Calculated properties

At the SCAN level, BaSr₂Cl₆ (space group P6̄, #174) (-1.5% biaxial strain parallel to (0001)) shows a calculated min. direct gap of 5.253 eV. At the DFT-PBE level, zinc-blende aluminum phosphide (space group F4̄3m, #216) (+1.5% [001] uniaxial strain) shows a lowest zone-centre optic mode frequency (negative when imaginary) of 422.9 cm^-1, a ⟨ε_∞⟩ of 8.158, a zero-frequency electronic refractive index (directional average) of 2.856 and an extraordinary minus ordinary refractive index of 0.019. In experiments on unstrained AlP (F-43m), the electronic permittivity is 7.54 and the refractive index is 3.03 (near band-gap wavelength). At the DFT-r2SCAN level, YBa2Cu3O7 (space group Pmmm) shows a mean atomic volume of 13.2 Å3/atom. In experiments on YBa2Cu3O7 (Pmmm), the volume is 13.24 Å³/atom (diffraction). At the GW (G0W0 from PBE) level, ordered MgS₀.₅Se₀.₅ (space group P3m1, #156) shows a calculated band gap of 4.47 eV. At the PET-OMAD-S (machine-learned potential) level, In₃PAs₂ (space group I4̄m2, #119) shows a bulk elastic modulus of 56 GPa. At the DFT-r2SCAN level, TiTa (space group Cmmm, #65) (-1% biaxial strain parallel to (010)) shows a mean atomic volume of 17.4 Å3/atom. At the DFT-PBEsol level, CoFe (space group Pm-3m) shows a magnetic moment of 2.20 μB per atom. In the lab, it shows a saturation moment per atom of 2.4 μB (nearly complete atomic order). According to PET-OMat-S (machine-learned potential), In₂Ga₂Sb₃As (space group R3m, #160) (remark: without LO-TO splitting) has a top zone-centre optical mode of 228 cm^-1. At the r²SCAN+D4 level, Zn₂NI (space group P3m1, #156) shows a calculated min. direct gap of 0.573 eV. At the DFT-r2SCAN level, Pd₆Ge₂Si (space group P6̄, #174) (+1.5% biaxial strain parallel to (0001)) shows an average DOS within approximately ±0.2 eV of the Fermi level of 0.207 states/eV per atom. According to r²SCAN+D4, aluminum selenide (Al₂Se₃) (space group R3̄c, #167) has a calculated band gap of 1.98 eV. When Al2Se3 (wurtzite, P63mc) is measured, the band gap is 3.1 eV (298 K). According to DFT-PBE, LuGaN₂ (space group P4/mmm, #123) (remark: doubtful) has an average DOS within approximately ±0.2 eV of the Fermi level of 0.094 states/eV per atom. At the DFT-r2SCAN level, cubic Sb₂Pb₂O₇ shows an a-axis lattice constant of 10.72 angstrom, a density of 8.310 g/cm³ and a mean nearest-neighbor separation of 2.102 angstrom. As measured, it has a = 10.4 Å (cubic E8_1). According to DFT-PBE, FePb₂TaO₆ (space group Pmm2, #25) has a calculated band gap of 0.00 eV. According to r²SCAN0, HgPbSe₂ (space group P3m1, #156) has a calculated band gap of 1.73 eV. According to DFT-PBEsol, InScZnO₄ (space group R3m, #160) (ε = +2% along [112̄0], all other strain components zero) has a directionally averaged hole effective mass (harmonic mean) of 1.963 mₑ. According to PET-OMat-S (machine-learned potential), ordered Sn₀.₅Ge₀.₅ (space group P3m1, #156) has a mean atomic volume of 30.2 Å3/atom. At the GW (G0W0 from PBE) level, Mg₂ZnO₃ (space group P3̄m1, #164) (+1% biaxial strain parallel to (0001)) shows a calculated min. direct gap of 5.515 eV. According to DFT-PBEsol, ordered Hf₀.₂₅Ti₀.₇₅N (space group R3̄m, #166) has a mean atomic volume of 9.8 Å3/atom. According to DFT-PBE, zinc-blende Si₀.₅Ge₀.₅ has a mean atomic volume of 22.1 Å3/atom. According to PET-OMAD-S+D3(BJ) (machine-learned potential), α-beryllium chloride (space group Ibam, #72) (ε = +4.5% along [001], all other strain components zero) has a total energy per atom referenced to zero strain of 9.387 meV per atom and a σ (uniaxial, tension positive) of 3.197 GPa. According to DFT-PBE, ordered In₁.₅Ga₀.₅O₃ (space group R3, #146) (-1.2% [0001] uniaxial strain) has a mean transverse normal strain of 0.292 %. According to DFT-r2SCAN, CdZnGa₄O₈ (space group F4̄3m, #216) (+3% [001] uniaxial strain) has a total energy per atom referenced to zero strain of 3.490 meV per atom and a σ (uniaxial, tension positive) of 3.475 GPa. At the DFT-r2SCAN level, TaReSi (space group Ima2) (+0.5% biaxial strain in the (100) plane) shows a mean atomic volume of 15.0 Å3/atom.